{"compound": "ZnGeN2", "space_group": "P2_1/c", "lab value": "ZnGeN2 (Pna21): band gap 3.3 eV (approximate value)", "method": "HSE06@PBE", "calculated minimum vertical band gap [eV]": 3.017}
{"compound": "CsCNS", "space_group": "Pnma", "lab value": "volume 26.31 Å³/atom (diffraction)", "method": "DFT-PBEsol", "atomic volume [Å^3/atom]": 26}